Calculated properties

With DFT-PBEsol, we obtain for the (001) facet of lisiguangite (BiPtCuS$_3$) (18.7 Å film) a CBM depth below vacuum of 4.52 eV.
Calculations on neutral Y$_{\mathrm{Pt}}$ in BiPt$_2$Y$_2$ (P4/mbm) (30-atom cell, from the pure elements) with r²SCAN+SOC (remark: doubtful: it includes the strain energy of another functional's geometry) yield a formation energy of 2.54 eV.
Calculations on KScTi2O6 (C2/c) with MACE-MPA-0 (machine-learned potential) yield a compression modulus of 59 GPa.
Calculations on neutral V$_{\mathrm{Sn}}$ in SnPdTi$_6$ (Pm$\bar{3}$) (32-atom cell, from the pure elements) with DFT-r2SCAN yield a formation energy of 4.10 eV.
With HSE06+D3(BJ), we obtain for hexagonal ditungsten trinitride a N(E) within ~0.4 eV of E$_F$ of 0.267 states/eV per atom.
Experiment gives LaAuGe (P63mc) a volume of 23.45 Å³/atom (diffraction). Calculations on LaAuGe (P63/mmc) with DFT-r2SCAN yield a volume of 24.0 Å³/atom.
Calculations on Se$_{\mathrm{N}}$ in AgCNS (Pnnm) (25% Se) with DFT (LDA) yield a cell spin magnetic moment of 1 Bohr magnetons and a maximum spin magnetic moment on a single atom of 0.308 Bohr magnetons.
Calculations on In$_{\mathrm{Sr}}$ (8-fold site) in strontium orthogermanate (P2$_1$/c) (1 in 8) with DFT-PBEsol yield a calculated maximum gap around the Fermi energy of 1.878 eV and a calculated electronic gap between occupied and empty levels of 0.000 eV.
With DFT-PBEsol, we obtain for a (001)-oriented slab of AlW (about 11 Å thick, with Ga for the outermost Al) (remark: doubtful) a N(E) within ~0.2 eV of E$_F$ of 0.548 states/eV per atom.
With DFT-PBEsol, we obtain for ordered Ta$_{0.75}$Nb$_{0.25}$Rh$_3$ (Im$\bar{3}$m) a N(E) within ~0.4 eV of E$_F$ of 0.605 states/eV per atom and an alloy formation enthalpy from the Pm$\bar{3}$m parent compounds TaRh$_3$ and NbRh$_3$ of 0.542 meV/atom.
With DFT-r2SCAN, we obtain for Ti$_{\mathrm{Cr}}$ (8-fold site) in Cr$_5$BSi$_3$ (P6$_3$/mcm) (1 in 20) a N(E) within ~0.4 eV of E$_F$ of 0.627 states/eV per atom, a spin polarisation near the Fermi level of 11.82 % and a maximum spin magnetic moment on a single atom of 1.288 Bohr magnetons.
With GAM, we obtain for neutral V$_{\mathrm{Ru}}$ in RhRuNbSc (F$\bar{4}$3m) (32-atom cell, from the pure elements) a formation energy of 2.99 eV.
With SCAN+rVV10, we obtain for Sb$_{\mathrm{Te}}$ (site 3 of 4) in ZnCd$_5$S$_2$Te$_4$ (P1) (1 in 8) (remark: doubtful: it includes the strain energy of another functional's geometry) a substitutional energy of 1.51 eV.
With DFT-HSE06, we obtain for Te$_{\mathrm{Br}}$ (site 2 of 2) in SnSrK$_2$Br$_6$ (R3) (8.33% Te) a calculated maximum gap around the Fermi energy of 2.587 eV, a calculated electronic gap between occupied and empty levels of 1.036 eV, a cell spin magnetic moment of 1 Bohr magnetons and a maximum spin magnetic moment on a single atom of 0.322 Bohr magnetons.
With PET-OMat-S (machine-learned potential), we obtain for Al$_8$PtNiCo$_4$Ru$_2$ (I4/mmm) a polycrystalline shear modulus in the Voigt-Reuss-Hill approximation of 97.79 GPa, a Hill-averaged Young's modulus of 247.9 GPa, a highest Γ-point phonon frequency of the simulation cell of 439.0 cm^-1, an alloy formation enthalpy from the P4/mmm parent compounds RuCo$_2$NiAl$_4$ and RuCo$_2$PtAl$_4$ of -0.622 meV/atom, a ν (Hill average) of 0.268 and a polycrystalline longitudinal sound velocity of 6.425 km/s.
With DFT-HSE06, we obtain for ordered Ga$_{0.75}$Al$_{0.25}$P$_{0.75}$Sb$_{0.25}$ (11$\bar{2}$0) (R3m) (4.0 Å film) a CBM depth below vacuum of 3.44 eV.
Calculations on RhNaRb$_2$Cl$_6$ (10$\bar{1}$0) (P$\bar{3}$m1) (18.0 Å film) with mBEEF yield a CBM depth below vacuum of 3.42 eV.
With DFT-r2SCAN, we obtain for a neutral Rh vacancy in PdRhSe3 (R-3) (30-atom cell) a mean outward displacement of first-shell atoms from the defect site of -0.046 Å and a maximum atomic displacement in the host lattice of 0.195 Å.
With MS1, we obtain for PdRh$_4$Mg$_5$ (110) (P4/mmm) (8.8 Å film) a vacuum work function of 4.27 eV.
Calculations on lead hexafluorozirconate (110) (Cmme) (12.5 Å film) with DFT-PBEsol yield a CBM depth below vacuum of 3.25 eV.
With HSEsol, we obtain for a two-dimensional (2D) nanosheet of 3R-tungsten disulfide (1 layer) a CBM depth below vacuum of 3.83 eV.
Calculations on ordered Sc$_{0.5}$Al$_{0.5}$N (P3m1) with DFT-PBEsol yield a volume of 12.2 Å³/atom.
Calculations on a neutral Ag vacancy in AgVF6 (R-3) (32-atom cell, from the pure elements) with DFT-PBEsol yield a formation energy of 1.40 eV.
Calculations on WCoCaBaO$_6$ (F$\bar{4}$3m) with PET-OMat-S (machine-learned potential) yield a volume of 13.2 Å³/atom.